Computed values

tetragonal ThGeO$_{4}$ (P4/nbm) | r2SCAN | calculated smallest direct gap: 4.88 eV
Y$_{2}$Hf$_{2}$O$_{7}$ pyrochlore | r2SCAN | calculated smallest direct gap: 3.76 eV
monoclinic CuTe$_{2}$Br (P2$_{1}$/c) | HSE06 | calculated smallest direct gap: 1.60 eV [measured: optical gap 1.2 eV (single crystal, 298 K, spectral reflectance)]
RbNiO2 (C2/m) | HSE06 | calculated smallest direct gap: 3.11 eV
Re3SbS3 (R-3) | HSE06 | calculated smallest direct gap: 1.25 eV
monoclinic Rb$_{2}$Si$_{2}$O$_{5}$ (P2$_{1}$/c) | r2SCAN+rVV10 | calculated smallest direct gap: 4.89 eV
trigonal Ge$_{4}$TeSe$_{3}$ (P3m1) | HSE06 | calculated smallest direct gap: 0.24 eV
cubic TlBiPo$_{2}$ (Fd-3m) | HSE06 | calculated smallest direct gap: 0.38 eV
tetragonal NaCuGa$_{2}$Te$_{4}$ (I-4) | HSEsol | calculated smallest direct gap: 1.48 eV | ρ$_{calc}$: 5.13 g cm⁻³
vacancy-ordered double perovskite Rb$_{2}$SnCl$_{6}$ | HSEsol | calculated smallest direct gap: 3.97 eV | calculated band gap with SOC: 3.95 eV | ρ$_{calc}$: 3.23 g cm⁻³ | formation energy with respect to competing phases: -132 meV/atom [measured: optical gap 4.42 eV (powder, diffuse reflectance)]
rhombohedral Rb$_{2}$Pb(TeO$_{3}$)$_{2}$ (R-3m) | HSE06 | calculated smallest direct gap: 4.05 eV
TlAuI2 (C2/m) | HSE06 | calculated smallest direct gap: 3.57 eV | ρ$_{calc}$: 5.66 g cm⁻³